Simulation summary

| Crystal | Symmetry | Case | Theory | V/N [A^3/atom] | lab value |
|---|---|---|---|---|---|
| hexagonal LaZn₅ | P6/mmm, #191 | - | PET-OMAD-S (machine-learned potential) | 17.3 | volume = 18.36 Å³/atom (296 K, diffraction) |
| tetragonal Mg₂ZnO₃ | I4/mmm, #139 | +2.25% biaxial strain in the (001) plane | PBE+D3(BJ) | 9.8 | - |